First-principles data

Formula & Symmetry & measured & Method & Remark & E$_{form}$ [eV per atom] \\
\hline
Cr$_2$(SO$_4$)$_3$ & R-3 & formation enthalpy = -695.7 kcal/mol (298 K) & BEEF-vdW & - & -1.47 \\
B20 PtAl & P213 & formation enthalpy = -47.95 kcal/mol (298 K) & r2SCAN+rVV10, corrected for spin-orbit coupling & - & -1.06 \\
MnP-type PtGe & Pnma & formation enthalpy = -91 kJ/mol (by direct synthesis calorimetry) & r²SCAN & - & -0.47 \\
RbTiO(PO$_4$) & Pna2$_1$ & - & LDA & - & -2.95 \\
B1 CsF & - & formation enthalpy = -554.7 kJ/mol (B1, 298.15 K) & vdW-DF2 & - & -2.93 \\
ThS & Fm-3m & formation enthalpy = -94.5 kcal/mol, or -2.05 eV/atom (single crystal, 298 K) & rev-vdW-DF2 & - & -1.95 \\
vacancy-ordered double perovskite Cs$_2$TeI$_6$ & - & - & B3LYP & - & -0.89 \\
ZrAu$_2$ & I4/mmm & - & MS2 & - & -0.65 \\
CuSe3Br & Pmna & - & PBE0 & - & -0.23 \\
B2 ScAg & Pm-3m & formation enthalpy = -52.5 kJ/mol & PET-OMATPES (a learned potential that was trained on r2SCAN), at its own relaxed structure and not DFT's & - & -0.27 \\
alpha-MnMoO$_4$ & - & formation enthalpy = -1190 kJ/mol (298 K, thermochemical tables) & r²SCAN & - & -2.13 \\
TlBiTe2 & R-3m & - & vdW-DF-cx & - & -0.28 \\
spinel Ag$_2$WO$_4$ & - & Ag2WO4 (phase not stated): formation enthalpy = -221.2 kcal/mol (298 K) & RPBE & - & -1.18 \\
Na$_2$SiO$_3$ & Cmc2$_1$ & formation enthalpy = -1554.9 kJ/mol (298 K) & PET-OMat (a learned potential that was trained on PBE), at its own relaxed structure and not DFT's & - & -2.35 \\
rocksalt UO & - & - & vdW-DF3-opt2 & - & -2.43 \\
β-Mg$_2$Si & - & formation enthalpy = -67 kJ/mol, or -0.23 eV/atom & SCAN & - & -0.19 \\
Bi2WO6 & Pca21 & formation enthalpy = -1441 kJ/mol (oxide-melt solution calorimetry) & revPBE+D3 & - & -1.66 \\
delafossite AgInO$_2$ & - & - & PBE0 & - & -1.09 \\
BiTaO4 & Pnna & - & LAK & - & -2.50 \\
zinc-blende ZnSe & F-43m & formation enthalpy = -163 kJ/mol (298 K) & LAK & - & -0.91 \\
Tm$_2$CdS$_4$ thiospinel & - & - & RPBE & - & -1.65 \\
CrBr$_3$ & R-3 & formation enthalpy = -433 kJ/mol (298 K) & r2SCAN0 & - & -1.23 \\
MnPS$_3$ & C2/m & - & rev-vdW-DF2 & - & -0.42 \\
RbSb & P2$_1$2$_1$2$_1$ & formation enthalpy = -100 kJ/mol (298.15 K, National Bureau of Standards selected value) & PBE & - & -0.43 \\
Magnéli phase V$_5$O$_9$ & P-1 & formation enthalpy = -3393 kJ/mol, or -2.512 eV/atom (powder, 298.15 K, combustion calorimetry) & PBE+D3 & - & -2.34 \\
MnI2 & P-3m1 & formation enthalpy = -59.3 kcal/mol (298 K) & r²SCAN & - & -0.83 \\
NaCl-type YbP & - & - & r2SCAN+rVV10 & - & -1.47 \\
Th$_7$Rh$_3$ & P6$_3$mc & formation enthalpy = -757.3 kJ/mol (hexagonal, 298 K) & rev-vdW-DF2 & - & -0.57 \\
Re$_2$O$_7$ & P2$_1$2$_1$2$_1$ & formation enthalpy = -297 kcal/mol (298 K) & BEEF-vdW & - & -1.57 \\
K$_3$B$_6$O$_{10}$Cl & R3m & - & vdW-DF2 & - & -2.58 \\
Ti2AlC MAX phase & P63/mmc & - & HSE06 & - & -0.82 \\
TeI4 & I41/amd & TeI4 (phase not stated): formation enthalpy = -35.9 kJ/mol (298.15 K, heat of solution) & RPBE & it relaxed far from the starting structure & -0.14 \\